Simulation summary

W3Mo in P-1, no. 2 by GGA-PBEsol => density of states within about 0.4 eV of the Fermi energy 0.522 states/eV per atom, configurational energy (P2/m ordering taken as zero) -1.148 meV per atom
NbCo2 in Fd-3m, -0.5% biaxial strain in the (111) plane by revPBE => density of states within about 0.2 eV of the Fermi energy 1.545 states/eV per atom
Tl2NiAlF7 in Imma, no. 74 by r²SCAN => max. atomic spin moment ms 1.780 μB
BeCu3O4 in Cm, no. 8 by GGA-PBE => density of states within about 0.2 eV of the Fermi energy 0.686 states/eV per atom, spin polarisation of the electronic states near the Fermi level -7.80 %, max. atomic spin moment ms 0.501 μB
GaBAsSb in R3m by PET-OMat-S (machine-learned potential) => bulk modulus B 74 GPa
CoNi2Al6 in I4/mmm, no. 139 by GGA-PBE (remark: doubtful: it includes the strain energy of another functional's geometry) => formation energy per atom -0.37 eV per atom
hcp silver, (0001)-plane biaxial strain: +1.5% by EAM (force field) => E_strain 4.359 meV per atom, direction-averaged in-plane stress σip (positive for tension) 2.609 GPa
Sn3GeSe8 in P2/m, no. 10 by DFT-LDA => volume per atom 23.9 Å^3/atom
Li2Ga2SSe3 in P3m1, on the lattice of In2Ga2SSe3 by HSEsol => calculated smallest direct gap 0.846 eV
Sc2GaN3 in P-3m1, no. 164, +2.4% biaxial strain parallel to (0001), zero out-of-plane strain by GGA-PBEsol => CBM effective mass 0.40 m_0
InGaSe2 in P3m1, no. 156 by PBE+D2 => calculated band gap Eg 0.45 eV
magnesium metastannate in Pnma, no. 62 by PBE+D3 (remark: doubtful) => hole effective mass mh* harmonically averaged over directions 1.134 m_0
KTO in Pm-3m, no. 221 by r²SCAN => CBM effective mass 0.42 m_0; vs lab value: electron mass = 0.5 m_e (density-of-states, degenerate n-type, Schottky barrier tunnelling)
schiavinatoite (BNbO4), shear strain of +1.5% between the [110] and [001] directions by GGA-PBEsol => CBM effective mass 5.49 m_0
Nb3WSe8 in Imm2, no. 44 by GFN1-xTB (tight binding) (remark: doubtful: this method may have relaxed the cell to another structure than the given one) => lowest optical phonon frequency at Γ (imaginary shown as negative) -48.49 cm⁻¹
lithium hydrosulfide in Pcca, no. 54 by AM05 => calculated smallest direct gap 3.358 eV
Si2CSn in Pmm2, at 9 GPa by GGA-PBEsol => density of states within about 0.2 eV of the Fermi energy 0.237 states/eV per atom, mean Fermi velocity ⟨vF⟩ 8.887 10⁵ m/s
AgCuO in Cmme, no. 67, under uniaxial strain of +3.6% in the [001] direction by PBE+D3 (remark: without LO-TO splitting) => ω_max(Γ) 642 cm⁻¹
M'-type yttrium tantalate, (010)-plane biaxial strain: -1% by GGA-PBE => volume per atom 12.5 Å^3/atom; vs lab value: unstrained YTaO4 (P2/c): volume = 12.21 Å³/atom (diffraction)
Bi3Sb3SeS2Te6, 2D slab, in-plane strain: -0.8%, biaxial by GGA-PBEsol (remark: doubtful) => electron affinity 4.05 eV
ZrTiSn2S8, 2D slab, in-plane strain: +1%, biaxial by GGA-PBE => electron affinity 6.31 eV
antifluorite sodium telluride by PBEsol+SOC => calculated band gap Eg 1.69 eV
hcp Ir in P63/mmc by MEAM (force field) => bulk modulus B 371 GPa; vs lab value: Ir (Fm-3m): bulk modulus = 362 GPa
fluorite-type cobalt disilicide by r²SCAN => density of states within about 0.2 eV of the Fermi energy 0.325 states/eV per atom, mean Fermi velocity ⟨vF⟩ 7.836 10⁵ m/s